First-principles data

When ordered CdTe<sub>0.75</sub>S<sub>0.25</sub> (P-43m) is calculated with PET-OMAD-S (machine-learned potential), the V/N is 31.7 Å³ per atom. We ran r2SCAN+D3(BJ) on rutile tin(IV) oxide ((001) biaxial strain, ε = -4.5%) and found that its V/N is 11.4 Å³ per atom. In experiments on unstrained SnO2 (P42/mnm), the volume is 11.92 Å³/atom (diffraction). We ran PET-MAD-S 1.6 (machine-learned potential) on rhombohedral Sb (R-3m) (-0.75% biaxial strain in the (10-10) plane) and found that its V/N is 31.4 Å³ per atom. Measurements on unstrained Sb (R-3m) find a volume of 29.96 Å³/atom (4 K, diffraction). We ran PBE on ordered Mg<sub>0.75</sub>Zn<sub>0.25</sub>O (Pm-3m) ((001) biaxial strain, ε = -3%) and found that its V/N is 9.4 Å³ per atom. We ran r²SCAN on AuIn<sub>2</sub> (Fm-3m) and found that its V/N is 23.7 Å³ per atom. When it is measured, the volume is 22.91 Å³/atom (diffraction). We ran PBEsol on NiPtAl<sub>2</sub> (P4/mmm) and found that its V/N is 13.2 Å³ per atom. When InGaN2 (R3m) is calculated with PBEsol, the V/N is 13.4 Å³ per atom. We ran PET-OMAD-S (machine-learned potential) on WC-type tantalum(IV) carbide and found that its V/N is 11.3 Å³ per atom. In experiments on TaC (Fm-3m), the volume is 11.04 Å³/atom (diffraction). We ran optB88-vdW on InPd<sub>2</sub>Sb (P-6m2) and found that its V/N is 21.3 Å³ per atom. We ran revPBE+D3(BJ) on cubic cadmium monosulfide (F-43m) and found that its V/N is 24.7 Å³ per atom. Measurements on CdS (F-43m) find a volume of 24.81 Å³/atom (diffraction). When HfSiC<sub>2</sub> (P3m1) (+2% strain applied along the [1-100] axis) is calculated with PET-OMat-S (machine-learned potential), the V/N is 13.4 Å³ per atom. When ThCr2Si2-type ScCo<sub>2</sub>Si<sub>2</sub> is calculated with LDA, the V/N is 13.0 Å³ per atom. We ran PET-OMAD-S (machine-learned potential) on Ba2PCl (R-3m) and found that its V/N is 34.2 Å³ per atom. Experiment gives it a volume of 35.15 Å³/atom (diffraction). When Al<sub>3</sub>PSb<sub>2</sub> (I-4m2) is calculated with PBEsol, the V/N is 26.1 Å³ per atom. When BAlNP (Pmm2) is calculated with PET-MAD-S 1.6 (machine-learned potential) (remark: doubtful: it relaxed to a cell whose proportions differ from the given one's by over 8%), the V/N is 11.3 Å³ per atom. When galena (lead monosulfide) (pressurized to 4 GPa) is calculated with PBEsol, the V/N is 24.1 Å³ per atom. In experiments on PbS (Fm-3m) at ambient pressure, the volume is 26.06 Å³/atom (250 K, diffraction).